RPBE predicts that Hf3Si2 (No. 127) has a formation enthalpy of -0.8 eV per atom. r2SCAN-L predicts that D022 VNi3 has a formation enthalpy of -0.2 eV per atom. RPBE gives TaFe2 (No. 194) an atomic volume of 13 Å3/atom. PET-OMATPES (a learned potential that was trained on r2SCAN), at its own relaxed structure and not DFT's gives Heusler Co2TiAl (Fm-3m) an atomic volume of 12 Å3/atom. PBE+D3 gives La4Cu6MnS10 (No. 2) (remark: D3 may have made this false) a spin magnetic moment of Mn of 4.09 μB. DFT-HSE06 gives Fe3Al2Si4 (No. 63) a net magnetization of 0.0 μB per atom. SCAN gives D8m V5Si3 an atomic volume of 13 Å3/atom. Experimentally, it has a volume of 13.21 Å³/atom (diffraction). r2SCAN0 predicts that SnNb2O6 (No. 15) has an atomic volume of 13 Å3/atom. Experimentally, it has a volume of 12.87 Å³/atom (diffraction). HSEsol gives monoclinic NiP2 a calculated lowest direct bandgap of 1.37 eV. Experiment gives it an optical gap of 0.73 eV (298 K). r2SCAN+rVV10 predicts that iseite (Mn2Mo3O8) has a cohesive energy E_coh of 5.81 eV per atom. DFT (LDA) predicts that Heusler Pd2ZrSn has a length of lattice vector a of 6.492 Å. When it is measured, a = 6.561 Å (cubic MnCu2Al-type full Heusler, 300 K, powder XRD). B3LYP gives rock salt SrO a formation enthalpy of -3.0 eV per atom. Measurements on SrO (Fm-3m) find a formation enthalpy of -592 kJ/mol (298 K, Kubaschewski thermochemical tables). r2SCAN+D3 predicts that ilmenite FeTiO3 (No. 148) has a formation enthalpy of -2.6 eV per atom. In the lab, it shows a formation enthalpy of -1231.2 kJ/mol (ilmenite, 298.15 K). revPBE gives Eu2O2(SO4) (No. 15) a length of lattice vector a of 13.949 Å, a length of lattice vector b of 4.299 Å, a c of 8.376 Å and a β angle of 107.96 deg. r2SCAN+D4 gives BaGa2Si2O8 (No. 15) a length of lattice vector a of 13.458 Å, a length of lattice vector b of 13.210 Å, a c of 8.717 Å and a β angle of 100.88 deg. AM05 gives NaCrSi2O6 (No. 15) a length of lattice vector a of 9.631 Å, a length of lattice vector b of 8.730 Å, a c of 5.295 Å and a β angle of 107.70 deg. In the lab, NaCrSi2O6 (C2/c) shows a = 9.579, b = 8.722, c = 5.267 Å (single crystal, 297 K, single-crystal X-ray diffraction, on the paper's own axes). r2SCAN, under hydrostatic pressure gives tetragonal spinel Mn3O4 an incompressibility of 138 GPa. Experimentally, Mn3O4 (I41/amd) has a bulk modulus of 137 GPa (hausmannite, powder, isothermal, K' assumed 4, diamond anvil cell XRD). mBJ gives rhombohedral CsGeI3 (at the r2SCAN+rVV10 geometry) a calculated Eg of 0.9 eV. As measured, it has a band gap of 1.74 eV (300 K, band-edge photoluminescence peak). PBE+D3 gives hexagonal FeGe (No. 191) (remark: in its own antiferromagnetic order) a net magnetization of 0.0 μB per atom. When FeGe (B20, P213) is measured, the saturation moment per atom is 0.5 μB (bulk, field-saturated helimagnet). B3LYP gives thio-LISICON Li4GeS4 a formation enthalpy of -1.3 eV per atom. DFT-HSE06 gives UAs2 (P4/nmm) a spin magnetic moment of U of 1.94 μB. Measurements on it find an ordered moment of 1.61 μB (for U). optB86b-vdW predicts that orthorhombic PdSe2 (Pbca) (remark: without LO-TO splitting) has a highest phonon wavenumber at q = 0 (without LO–TO splitting) of 199 cm^-1. When it is measured, the highest zone-centre phonon is 271.5 cm⁻¹ (orthorhombic puckered pentagonal layered, 300 K, Raman). OFR2 predicts that TlGaTe2 (No. 140) has a longitudinal sound speed cl of 2.63 km/s, a transverse sound speed cT of 1.47 km/s and a TD of 155 K. Experimentally, TlGaTe2 (I4/mcm) has a Debye temperature of 155 K (TlSe type). DFT-r2SCAN gives RbTbSe2 (No. 166) (remark: 4f levels left out) a calculated Eg of 2.3 eV.